C₁₈H₈N₄O₂ (space group P2₁/c), under 1 GPa by HSE06+D3(BJ) => average volume per atom 9.3 Å³/atom [experiment: C18H8N4O2 (P21/c) at ambient pressure: volume = 10.16 Å³/atom (296 K, diffraction)]
Al₂NiPt (space group Fm3̄m) by SevenNet-0 (machine-learned potential) => average volume per atom 13.4 Å³/atom
Ge₆SiSn₅ (space group P3m1) by PET-OMAD-S (machine-learned potential) => B_0 52 GPa
Ag₃RbS₂ (space group C2/m) by PBEsol (remark: doubtful: the gap is so narrow that the bands may be inverted) => hole effective mass (harmonic mean over directions) 0.734 mₑ
As₂Be₄CsP (space group C2/m) by r2SCAN => average volume per atom 18.0 Å³/atom
Ag₃HfNaTe₄ (space group P4̄3m) by r2SCAN => formation energy -0.59 eV atom⁻¹
C₂₄H₁₅AsF₆O₈S₈ (space group P1̄) by rVV10 => a-axis length 7.113 angstrom, b 10.22 angstrom, lattice constant c 10.76 angstrom, ρ 2.065 g cm⁻³, average nearest-neighbor distance 1.343 angstrom [experiment: a = 7.225, b = 10.486, c = 10.834 Å (270 K, synchrotron X-ray diffraction, on the paper's own axes)]
Bi₄O₃Te₃ (space group R3m) by MACE-MPA-0+D3(BJ) (machine-learned potential) => average volume per atom 24.1 Å³/atom
BeCuSe₂ (space group I4̄2d), -1% uniaxial deformation along [110] by EV93 => DOS near E_F (about ±0.2 eV) 0.700 states/eV per atom
2H-MoTe2 (space group P63/mmc), +1.5% biaxial strain in the (11-20) plane by vdW-DF3-opt2 => hole effective mass (harmonic mean over directions) 1.373 mₑ
niccolite (AsNi), +3% (101̄0) biaxial strain by PBEsol => DOS near E_F (about ±0.2 eV) 0.562 states/eV per atom, Fermi velocity averaged over the Fermi surface 5.549 10⁵ m/s, total energy per atom referenced to zero strain 13.05 meV atom⁻¹, mean in-plane stress σ_∥ (positive = tensile) 5.300 GPa
ordered YTa₀.₅Nb₀.₅N₂O (space group Pm) by MACE-MPA-0 (machine-learned potential) => formation energy -1.93 eV atom⁻¹
MoO₈Ti₂Zr (space group P422) by HSE06 => theoretical electronic band gap 1.79 eV
AlBaO₆Ti₂ (space group Cm), -2% uniaxial deformation along [001] by r2SCAN => total magnetic moment per atom 0.10 μ_B/atom
Co₈MoNb₂Ta (space group P3m1) by HISS (remark: doubtful: the cell isn't fully relaxed) => DOS near E_F (about ±0.4 eV) 0.405 states/eV per atom, electron spin polarization in an energy window around E_F -0.10 %, max. atomic spin moment m_s 2.179 μ_B
MgOZn₃ (space group Pm3̄m) by r2SCAN => DOS near E_F (about ±0.2 eV) 0.300 states/eV per atom, stiffness matrix element C11 70.91 GPa, stiffness matrix element C12 85.54 GPa, stiffness matrix element C44 27.48 GPa
Al₂Cu₃Zn (space group Imma) by r2SCAN => a-axis length 4.132 angstrom, b 5.952 angstrom, lattice constant c 12.40 angstrom, ρ 6.750 g cm⁻³, average nearest-neighbor distance 2.539 angstrom
TiTaCoSi2 (space group I-4m2) by r2SCAN => DOS near E_F (about ±0.2 eV) 0.617 states/eV per atom, electron spin polarization in an energy window around E_F 29.14 %, max. atomic spin moment m_s 1.459 μ_B
AlAuGeSe₄ (space group I4̄) by LDA (VWN) => theoretical direct band gap 0.720 eV
AsAu₂GaSe₄ (space group I4̄) by PET-OMat-S+D3(BJ) (machine-learned potential) (remark: without LO-TO splitting) => ω_max(Γ) 221 1/cm
ordered Mg₀.₅Cd₀.₅S (space group P3m1) by HSE06 => formation energy -1.18 eV atom⁻¹
AgPdSn (space group F4̄3m) by PBEsol+DMFT => maximum dynamically screened moment of a d shell in the paramagnetic state 0.002 μ_B, maximum equal-time d-shell moment 0.668 μ_B, quasiparticle mass renormalization 1.008
Pd6AuCu (space group P4/mmm) by PBEsol => stiffness matrix element C44 84.54 GPa, Poisson's ratio (Hill) 0.365, longitudinal wave velocity of the polycrystalline aggregate 4.616 km s⁻¹, transverse sound velocity v_t of the polycrystalline aggregate 2.131 km s⁻¹, θ_D from elastic constants 293.3 K
CsBrF6 (space group R-3m), -1.5% uniaxial strain along [0001] by r2SCAN (remark: doubtful) => hole effective mass (harmonic mean over directions) 5.888 mₑ
Cu₃HgZn (space group C2/c) by PET-OMat-S (machine-learned potential) => formation energy 0.08 eV atom⁻¹
orthorhombic perovskite BaO₃Ti, +4.5% shear, axes [010] and [100] by LDA => conduction-band effective mass 0.81 mₑ [experiment: unstrained BaO3Ti (P4mm): electron mass = 6.5 m_e]
CoNi₅ (space group P2/m), +1.5% (100) biaxial strain by LAK => total magnetic moment per atom 0.94 μ_B/atom
C4H9Cl2F3O3PSeSb (space group P21/c) by HSE06+D3(BJ) => conduction-band effective mass 2.33 mₑ
sulvanite-type Cu₃NbTe₄ (space group P4̄3m) by HSE06 (remark: doubtful) => theoretical electronic band gap 0.42 eV
CoLa₃Mg₃Pd₂ (space group P6̄2m) by PET-OMat-S (machine-learned potential) (remark: without LO-TO splitting) => ω_max(Γ) 252 1/cm
C₂ClNO (space group P1̄), under 1.5 GPa by N12-SX (remark: doubtful) => hole effective mass (harmonic mean over directions) 3.540 mₑ
PdRhTi₆ (space group Pm3̄) by OFR2 => theoretical electronic band gap 0.00 eV